First-principles data

1. GeSi5 (P3m1), +2.25% biaxial strain in the (0001) plane, other dimensions held: optB88-vdW calculated smallest direct gap 1.054 eV
2. Ga5AlP6 (Pm), biaxial ε∥ = -1.5%, (001) plane: HSE06@PBE calculated smallest direct gap 2.122 eV
3. InAlPAs (Pmm2), +3% [100]/[001] shear strain: GGA-PBEsol calculated smallest direct gap 0.996 eV
4. Zn2SnSiO6 (R3): GW (G₀W₀@PBEsol) calculated smallest direct gap 3.501 eV
5. hexagonal cadmium telluride, +1.5% [0001]/[1-100] shear strain: PW91 calculated smallest direct gap 0.592 eV [experimental value: CdTe (P63mc): band gap 1.47 eV (film, UV-Vis absorption)]
6. Ba2ZrTiO6 (P4/mmm): HSE calculated smallest direct gap 3.793 eV
7. Pb2AlTaO6 (P4/mmm), biaxial ε∥ = +1%, (001) plane: GGA-PBE calculated smallest direct gap 1.485 eV
8. WMoS4, two-dimensional crystal, strained +3% along both in-plane axes: GLLB-SC calculated smallest direct gap 1.939 eV
9. zincblende silicon carbide, biaxial ε∥ = -1%, (111) plane: HSE06@PBE calculated smallest direct gap 5.707 eV [experimental value: unstrained SiC (cubic, F-43m): smallest direct gap 6.0 eV (300 K)]
10. bromellite (beryllium oxide), biaxial ε∥ = +0.8%, (10-10) plane: GW (G₀W₀@LDA) calculated smallest direct gap 10.48 eV [experimental value: unstrained BeO (wurtzite, P63mc): band gap 10.6 eV]
11. Tl2In2IClBr2 (P4mm): PBE0 calculated smallest direct gap 2.816 eV
12. metacinnabar (mercury sulfide): r2SCAN+SOC (remark: doubtful: the gap is so narrow that the bands may be crossed or inverted) calculated smallest direct gap 0.091 eV [experimental value: HgS (F-43m): optical gap 0.54 eV (film, absorption edge from transmission and reflection)]